## thortveitite (scandium disilicate) [C2/m], Ru_Sc center, 1 of 8 replaced
r2SCAN+rVV10 results
total spin magnetic moment of the cell: 1 μ_B
highest spin moment of any atom: 0.731 μ_B

## AuCu [R-3m], (10-10) face, film 12.2 angstroms in thickness
r²SCAN results
average distance from each atom to its closest neighbor: 2.606 Å
slab thickness between the outermost nuclei: 11.37 Å
min. internuclear distance: 2.491 Å

## CeNiAl4 [Cmcm]
GGA-PBEsol results
volume per atom: 17 Å^3/atom
observed: volume = 18.17 Å³/atom (diffraction)

## AgIn5, (110) thin film, thickness ~9 Å, Ga replacing the outermost In atoms
HSE results
calculated band gap: 0.0 eV

## In2Se (indium(I) selenide) [Cmcm], (001) face, film 6.0 angstroms in thickness
r²SCAN results
average DOS within approximately ±0.2 eV of the Fermi level: 0.354 states/eV per atom

## TiBr2 (titanium dibromide) [C2/m], neutral Ti_i center, calculated in a cell of 36 atoms
r2SCAN+D3(BJ) results
displacement d_max of the most displaced host atom: 0.155 Å

## NaGeP [P6_3mc], (11-20) face, film 10.9 angstroms in thickness
r²SCAN results
calculated band gap: 0.6 eV

## Ti2RhC [R-3m], neutral V_Rh center, vs. pure elements, 28 atoms/cell
r2SCAN+SOC results
remark: doubtful: it includes the strain energy of another functional's geometry
E_f: 2.4 eV

## SrPb4Se4S [Immm]
GGA-PBEsol results
volume per atom: 28 Å^3/atom

## BaMgAu [P-6m2], neutral Au_Mg center, vs. pure elements, 24 atoms/cell
MS0 results
remark: doubtful: it includes the strain energy of another functional's geometry
E_f: -0.8 eV

## Ni8Sb [I4/mmm], (001) face, film 5.4 angstroms in thickness
r2SCAN+rVV10 results
net magnetization: 0.5 μ_B/atom

## Sr2NiPt5Ga8 [Imma], distant pair
GAM results
remark: doubtful: it includes the strain energy of another functional's geometry
pairwise interaction energy ΔE_int (positive = repulsive): -0.009 eV

## Ag2SiTe3 [Cmc2_1], (010) face, film 7.6 angstroms in thickness
HSE results
CBM depth below vacuum: 3.8 eV

## Cd2Hg3Zn2Te7 [P1]
HSE results
calculated largest energy gap near the Fermi level: 0.891 eV
calculated E_gap (HOMO-LUMO): 0.891 eV

## MgYAl4 [Immm], (100) face, film 8.9 angstroms in thickness
r2SCAN+rVV10 results
surface formation energy: 1.3 J/m²

## CaAuAl4Ge2 [R-3m], In substituting for Al (next to 1 Au and 3 Ge), 1 in 16
r²SCAN results
a: 4.202 Å
lattice parameter c: 32.16 Å
⟨d_NN⟩ (dopant site, 4-fold coordination): 2.692 Å
relative change in volume per atom: 1.132 %

## Ni2ZnAl2 [P4/mbm], neutral Ni_Zn center, vs. pure elements, 30 atoms/cell
SevenNet-l3i5 (machine-learned potential) results
E_f: 0.1 eV

## In4AsPSb2 [I-4]
r²SCAN results
volume per atom: 31 Å^3/atom

## Sc2Ni2Zn, (010) thin film, roughly 8 angstroms thick, using the ordered phase's crystallographic axes, outermost nickel atoms replaced by cobalt
r²SCAN results
workfunction: 3.8 eV

## CoPdSi [P4/nmm], Al_Si center, 1 of 8 replaced
MACE-MPA-0 (machine-learned potential) results
substitution energy: 0.5 eV

## MnPd2O6 [P-31m], 2D slab, layer count 2
HSE12 results
hole effective mass m_h* harmonically averaged over directions: 2.035 m_0
highest spin moment of any atom: 2.875 μ_B

## Nb5Ge [Cmmm], (010) face, film 13.5 angstroms in thickness
vdW-DF results
remark: doubtful: it includes the strain energy of another functional's geometry
surface formation energy: 2.5 J/m²

## CoNiSi [Pnma], (110) face, film 4.4 angstroms in thickness
PBEsol+SOC results
remark: doubtful: it includes the strain energy of another functional's geometry
surface formation energy: 2.5 J/m²

## Cs2CdGeTe4 [I-42m], (100) face, film 18.0 angstroms in thickness
DFT-LDA results
IP: 5.3 eV

## In3NP2 [I-4m2], S_P center, 1 of 10 replaced
HSE results
calculated E_gap (HOMO-LUMO): 0.000 eV

## Pt2Pd5 [C2/m], (001) surface, 18.2 Å film
r²SCAN results
average distance from each atom to its closest neighbor: 2.722 Å
slab thickness between the outermost nuclei: 17.23 Å
min. internuclear distance: 2.670 Å

## SnPt3S4Se4 [P3m1]
r2SCAN+D3(BJ) results
a: 3.660 Å
lattice parameter c: 21.84 Å

## Mg2CdHgSe4 [I-42m], Te_Se center, 1 of 16 replaced
HSE results
remark: doubtful: it includes the strain energy of another functional's geometry
substitution energy: 0.6 eV

## Mn2Ag2AlS6 [C2/m], (010) face, film 15.2 angstroms in thickness
r²SCAN results
calculated band gap: 0.0 eV

## TaMoCo3Al7 [P1], Si_Al center (next to 10 Al, 1 Mo and 1 Ta), 1 of 21 replaced
r2SCAN+rVV10 results
substitution energy: 0.1 eV

## Sc4SiTe3 [I4/mmm], (100) surface, 14.2 Å film
GGA-PBEsol results
workfunction: 3.5 eV

## Au3In3Sn [R-3], (0001) face, film 11.3 angstroms in thickness
HSE results
calculated band gap: 0.0 eV